| crystal | symmetry | functional | volume [Å³ per atom] | measured |
|---|---|---|---|---|
| ordered Rb0.5Na0.5Au2 | F-43m, cubic | DFT-r2SCAN | 22.0 | - |
| NaLuMg6S8 | Immm, orthorhombic | DFT-HSE06 | 18.4 | - |
| Mg2InPSe2 | P3m1, trigonal | r²SCAN+rVV10 | 26.0 | - |
| OsSi | Pm-3m | DFT-r2SCAN | 12.7 | OsSi (P213): volume 13.22 Å³/atom (diffraction) |
| HfZnGa2 | P4/mmm | DFT-PBEsol | 15.9 | - |
| NaGdTaNbO7 | Imma, orthorhombic | DFT-r2SCAN | 12.9 | - |
| tungsten diselenide (WSe2) | R3m, rhombohedral | HSE06+D3 | 19.0 | WSe2 (P63/mmc): volume 20.26 Å³/atom (diffraction) |
| Na3Ba2NbP4 | Cmc21, orthorhombic | DFT-HSE06 | 28.4 | - |
| Mg4HgSiB4 | P-6m2, hexagonal | DFT-r2SCAN | 13.4 | - |
| MgSnP2 | P-4m2, tetragonal | r²SCAN+rVV10 | 24.6 | - |
| KTlRe2O8 | P21, monoclinic | DFT-r2SCAN | 18.5 | - |
| Cs4Ba3Bi(CO3)4SeF3 | Pm, monoclinic | rev-vdW-DF2 | 20.1 | - |
| Mg4As2O | Fd-3m, cubic | DFT-r2SCAN | 19.6 | - |
| Pa3Tc2CoSn3 | P-62m, hexagonal | DFT-r2SCAN | 20.5 | - |
| MgTiON | P4/mmm, tetragonal | DFT-r2SCAN | 9.6 | - |
| CaMgAlCN | P3m1, trigonal | DFT-r2SCAN | 13.0 | - |
| Al16SiAs15 | I-43m, cubic | DFT-r2SCAN | 22.9 | - |
| ordered W0.5Mo0.5BO3 | R-3, rhombohedral | r²SCAN+U | 10.2 | - |
| Nb3TeBr3Cl4 | P3m1, trigonal | r²SCAN+rVV10 | 26.0 | - |
| ordered Hf0.5Zr0.5O2 | P4/nbm, tetragonal | DFT-r2SCAN | 11.1 | - |
| Tl2BiInSe4 | R-3m, rhombohedral | DFT-r2SCAN | 28.7 | - |
| Hf3S4 | Cmmm, orthorhombic | DFT-r2SCAN | 18.9 | - |
| scandium oxide (Sc2O3) | C2/m, monoclinic | PBE0 | 12.0 | Sc2O3 (Ia-3): volume 11.89 Å³/atom (296 K, diffraction) |
| Pd3As2Se4 | C2/c | r²SCAN+rVV10 | 21.4 | - |
| Pd2GaVO4 | R-3m | DFT-r2SCAN | 11.3 | - |
| BaS9 | P1, triclinic | DFT-r2SCAN | 29.8 | - |
| PbP2N4 | P63 | DFT-r2SCAN | 12.5 | - |
| Zn16Zr15TiN32 | P1 | DFT-r2SCAN | 13.3 | - |
| K2LiVO4 | Pbca, orthorhombic | DFT-r2SCAN | 16.6 | K2LiVO4 (C2/m): volume 15.24 Å³/atom (diffraction) |
| Zn2Sn3Te5 | R3m, rhombohedral | HSE06+D3 | 29.7 | - |
| PbGeTeSe | R3m, rhombohedral | r²SCAN+rVV10 | 28.3 | - |
| BiPSe3 | R3c, rhombohedral | DFT-r2SCAN | 30.3 | - |